Computed values

## rutile-type F<sub>2</sub>Fe, +2.25% shear strain between [110] and [001]
MACE-MPA-0 (machine-learned potential) results
remark: without LO-TO splitting
highest Γ-point phonon frequency: 397 1/cm
expt.: unstrained F2Fe (P42/mnm): highest zone-centre phonon = 496 cm⁻¹ (polarized Raman scattering at room temperature)

## K<sub>4</sub>O<sub>6</sub>SbTa (P3)
PBE results
remark: without LO-TO splitting
highest Γ-point phonon frequency: 770 1/cm

## Sc<sub>2</sub>Si<sub>2</sub>Sr (P4mm)
PET-OMAD-S+D3(BJ) (machine-learned potential) results
remark: without LO-TO splitting
highest Γ-point phonon frequency: 378 1/cm

## Ga<sub>2</sub>SeTe (P-6m2), at 1 GPa
PET-MAD-S 1.6+D3(BJ) (machine-learned potential) results
remark: without LO-TO splitting
highest Γ-point phonon frequency: 310 1/cm

## KNaO<sub>6</sub>Sb<sub>2</sub> (R3)
SevenNet-0 (machine-learned potential) results
remark: without LO-TO splitting
highest Γ-point phonon frequency: 620 1/cm

## As<sub>4</sub>BaCaMg<sub>4</sub> (P2/m), -2.4% biaxial strain in the (001) plane
PBEsol results
remark: without LO-TO splitting
highest Γ-point phonon frequency: 312 1/cm

## In4Sb3P (P-43m)
PBEsol results
remark: without LO-TO splitting
highest Γ-point phonon frequency: 274 1/cm

## rock-salt HfN (Fm-3m), -2.4% biaxial strain in the (001) plane
PBEsol results
remark: without LO-TO splitting
highest Γ-point phonon frequency: 584 1/cm

## HfS<sub>4</sub>Sn (P-3m1), +1.2% biaxial strain in the (0001) plane
PBE+D3(BJ) results
remark: without LO-TO splitting
highest Γ-point phonon frequency: 345 1/cm

## HgPbTe<sub>2</sub> (R-3m)
optB88-vdW results
remark: without LO-TO splitting
highest Γ-point phonon frequency: 100 1/cm

## Se<sub>2</sub>V, 2D sheet
PBEsol results
remark: without LO-TO splitting
highest Γ-point phonon frequency: 365 1/cm

## Al4As3Sb (P3m1)
PBEsol results
remark: without LO-TO splitting
highest Γ-point phonon frequency: 374 1/cm

## YIn2N3 (Immm)
PET-OMAD-S (machine-learned potential) results
remark: without LO-TO splitting
highest Γ-point phonon frequency: 504 1/cm

## Bi<sub>3</sub>Sb (R3m), +0.5% biaxial strain in the (0001) plane
PBEsol results
remark: without LO-TO splitting
highest Γ-point phonon frequency: 128 1/cm

## FeIP (Pmn2<sub>1</sub>), on the lattice of FeAsI
SevenNet-0 (machine-learned potential) results
remark: without LO-TO splitting
highest Γ-point phonon frequency: 337 1/cm

## MoS<sub>2</sub>Te<sub>2</sub>W (P-6m2), +0.8% biaxial strain in the (0001) plane
r2SCAN+rVV10 results
remark: without LO-TO splitting
highest Γ-point phonon frequency: 431 1/cm